DFT results

GFN1-xTB (tight binding) predicts that Ge₆Si₅Sn [P-4m2] has a cell volume per atom of 23.8 A^3/atom.

MACE-MPA-0 (machine-learned potential) predicts that Nb₄NiSi [P4/mcc] has a cell volume per atom of 16.3 A^3/atom.

PET-OMat-S (machine-learned potential) gives TaNbC [P3m1] (P3m1 order with 50% unlike pairs) a cell volume per atom of 14.1 A^3/atom.

r²SCAN gives Ge₂HfO₈Si [Pm] a cell volume per atom of 9.7 A^3/atom.

Experiment gives PbZrO3 (Amm2) a volume of 14.36 Å³/atom (diffraction). GGA-PBEsol predicts that PbZrO₃ (lead zirconate) [Amm2] has a cell volume per atom of 14.5 A^3/atom.

LDA gives pyrite-type zinc diselenide a cell volume per atom of 19.6 A^3/atom.

GGA-PBEsol predicts that V2WCrN2 [P4mm] has a cell volume per atom of 10.2 A^3/atom.

GGA-PBE predicts that LaYAl2O6 [P-3m1] has a cell volume per atom of 12.9 A^3/atom.

GGA-PBEsol gives AlIn₂NSb₂ [I-4m2] (-2% (001) biaxial strain) a cell volume per atom of 25.3 A^3/atom.

Experimentally, ZnSe (P63mc) has a volume of 22.39 Å³/atom (diffraction). PBE+D3(BJ) predicts that wurtzite ZnSe [P63mc] has a cell volume per atom of 22.8 A^3/atom.

In experiments on GeTe (Fm-3m), the volume is 26.81 Å³/atom (diffraction). GGA-PBEsol predicts that GeTe (germanium telluride) [F-43m] has a cell volume per atom of 36.3 A^3/atom.

Experimentally, unstrained TiO2 (P42/mnm) has a volume of 10.41 Å³/atom (diffraction). Buckingham (force field) predicts that titanium dioxide(B) [C2/m] (-1.5% axial strain in the [010] direction) has a cell volume per atom of 11.9 A^3/atom.

GGA-PBE predicts that S₄SnZr [Cmmm] has a cell volume per atom of 24.1 A^3/atom.

GGA-PBE gives Co₃Hf₂NiZr₆ [C222] a cell volume per atom of 18.2 A^3/atom.

RPBE predicts that Sc2PBr [P4/mmm] (at 8 GPa) has a cell volume per atom of 17.8 A^3/atom.

EAM (force field) gives Fe₆NiPt [P4/mmm] (-1.5% axial strain in the [100] direction) a cell volume per atom of 11.5 A^3/atom.

GGA-PBEsol gives O₆Pb₂SnZr [P4mm] (+1% (110) biaxial strain) a cell volume per atom of 14.3 A^3/atom.

GGA-PBEsol predicts that CoPt2Si6 [Immm] has a cell volume per atom of 14.6 A^3/atom.

PET-OMAD-S (machine-learned potential) predicts that C₃SiTaTi [C222] has a cell volume per atom of 12.4 A^3/atom.

In experiments on Sn2P2O7 (P-1), the volume is 15.01 Å³/atom (93 K, diffraction). GGA-PBE gives α-stannous pyrophosphate a cell volume per atom of 16.4 A^3/atom.

vdW-DF gives B20 cobalt monogermanide [P2₁3] a cell volume per atom of 13.3 A^3/atom.

AM05 gives BLiSe₂ [Cm] (pressurized to 20 GPa) a cell volume per atom of 13.7 A^3/atom.

PW91 gives PdO2 [P42/mnm] (at 2 GPa) a cell volume per atom of 11.0 A^3/atom.

In experiments on K2TeCl6 (Fm-3m), the volume is 28.96 Å³/atom (diffraction). LDA predicts that cubic potassium hexachlorotellurate has a cell volume per atom of 26.2 A^3/atom.

GGA-PBEsol gives Al₂BiLaO₆ [R32] (pressurized to 7.5 GPa) a cell volume per atom of 10.4 A^3/atom.

GGA-PBEsol predicts that K₃MoCl₆ (potassium hexachloromolybdate(III)) [Fm-3m] has a cell volume per atom of 29.6 A^3/atom.

SevenNet-0 (machine-learned potential) gives HfW2CN2 [P3m1] (remark: doubtful: it relaxed to a cell whose proportions differ from the given one's by over 8%) a cell volume per atom of 11.0 A^3/atom.

MS2 predicts that Ba₂O₆SnTi [P4/mmm] (pressurized to 6 GPa) has a cell volume per atom of 13.0 A^3/atom.

In the lab, GaAs (F-43m) shows a volume of 22.59 Å³/atom (diffraction). PET-MAD-S 1.6 (machine-learned potential) predicts that GaAs (gallium arsenide) has a cell volume per atom of 22.8 A^3/atom.

GGA-PBEsol predicts that ScRu2 [P63/mmc] (+2.25% biaxial strain in the (10-10) plane) has a cell volume per atom of 16.1 A^3/atom.

GGA-PBEsol gives NbO₅Ta [Cmcm] (pressurized to 8 GPa) a cell volume per atom of 15.8 A^3/atom.

PBE+D3(BJ) predicts that BeGeS₃ [R3m] (-1.6% (0001) biaxial strain) has a cell volume per atom of 18.1 A^3/atom.